Computed values

Q: What does MACE-MPA-0 (machine-learned potential) give for Ta₂NbV₂C₅ [Immm] (uniaxial [010] strain of +1.2%)?
A: The V/N is 11 A^3/atom.

Experimentally, VN (Fm-3m) has a volume of 8.77 Å³/atom (diffraction).
Q: What does WC give for WC-type vanadium(III) nitride?
A: The V/N is 8 A^3/atom.

Task: estimate the MACE-MPA-0 (machine-learned potential) result for MgAl2SnO6 [R32].
Answer: wavenumber of the lowest-lying optical phonon at the Brillouin zone centre (negative if imaginary) -223.2 cm-1

Q: What does GGA-PBEsol give for MnRuCo2Pt2Ni2 [P4/mmm] (-3.6% biaxial strain in the (001) plane)?
A: The density of states within about 0.4 eV of the Fermi energy is 1.158 states/eV per atom, the near-EF spin polarization is -4.53 % and the maximum site-projected spin moment is 3.370 μB.

When unstrained LaAlO3 (R-3c) is measured, the band gap is 5.6 eV (single crystal, optical measurement).
Task: estimate the HSE06+D3(BJ) result for rhombohedral LaAlO3 [R-3c] (+3% uniaxial strain along [0001], other dimensions held).
Answer: calculated Eg (direct) 5.551 eV

Q: What does LDA give for HfFe₂SrO₆ [P4/mmm]?
A: The V/N is 10 A^3/atom.

Task: estimate the GGA-PBE result for a two-dimensional crystal of HfSSe (under an in-plane biaxial strain of +0.8%).
Answer: electron affinity χ 4.9 eV

Task: estimate the GGA-PBE result for NbBiLi₂O₆ [R3].
Answer: V/N 11 A^3/atom

Task: estimate the GGA-PBEsol result for NbTaN₂ [Imm2] (at the lattice parameters of TaWN₂).
Answer: density of states within about 0.2 eV of the Fermi energy 0.080 states/eV per atom

Task: estimate the PW91 result for Cd5S4Se [R3m].
Answer: calculated Eg 0.8 eV

Task: estimate the PBE+D3(BJ) result for Li3AuB4C4 [P2/m] (remark: doubtful: it includes the strain energy of another functional's geometry).
Answer: E_form -0.3 eV per atom

Experimentally, Lu2Si2O7 (C2/m) has an optical gap of 7.15 eV (10 K, exciton peak in synchrotron VUV luminescence excitation).
Q: What does PBEsol+D3 give for lutetium disilicate [C2/m]?
A: The calculated Eg (direct) is 4.646 eV.

Q: What does r²SCAN give for a two-dimensional crystal of Hf₂SSe₃?
A: The ionization potential is 6.0 eV.

Task: estimate the GGA-PBEsol result for rock-salt yttrium monosulphide.
Answer: E_form -2.2 eV per atom

Task: estimate the rev-vdW-DF2 result for calcium hafnium oxide [Pm-3m] (at the lattice parameters of CaTiO₃).
Answer: electron effective mass m* 0.45 mₑ

Task: estimate the GGA-PBE result for SnPb₂Se₃ [Pmmm].
Answer: density of states within about 0.4 eV of the Fermi energy 0.382 states/eV per atom

Task: estimate the GGA-PBEsol result for NbTaCN [R3m] (biaxial ε∥ = +1%, (0001) plane).
Answer: density of states within about 0.2 eV of the Fermi energy 0.296 states/eV per atom, Fermi velocity averaged over the Fermi surface 7.720 10⁵ m/s, strain energy 3.857 meV per atom and avg. in-plane stress (+ = tension) 5.812 GPa

Experiment gives AlN (F-43m) a smallest direct gap of 5.93 eV (film, spectroscopic ellipsometry).
Q: What does PBE+D3 give for rock-salt aluminium nitride (uniaxial [111] strain of +2%)?
A: The calculated Eg (direct) is 5.269 eV.

Q: What does PBE+U give for FeZnLiF₆ [P-31c]?
A: The total magnetic moment per atom is 0.0 μB per atom.

Task: estimate the optB86b-vdW result for vanadium diarsenide [P6₂22] (at the lattice parameters of VSi₂).
Answer: density of states within about 0.2 eV of the Fermi energy 0.612 states/eV per atom

Task: estimate the r²SCAN+D3(BJ) result for MoZrN₂ [P-3m1] (biaxial ε∥ = +3%, (11-20) plane).
Answer: density of states within about 0.2 eV of the Fermi energy 0.285 states/eV per atom, strain energy 36.94 meV per atom and avg. in-plane stress (+ = tension) 17.53 GPa

Task: estimate the r²SCAN result for Fe4Co3 [R3].
Answer: calculated Eg 0.0 eV

Q: What does GGA-PBE give for a two-dimensional crystal of GaInSeTe₂ (remark: doubtful: the cell's symmetry or starting geometry may have kept it from a lower structure)?
A: The work function is 5.0 eV.

Measurements on SiO2 (C2/c) find a volume of 17.22 Å³/atom (diffraction).
Q: What does GGA-PBE give for silicon(IV) oxide [C2/c]?
A: The V/N is 16 A^3/atom.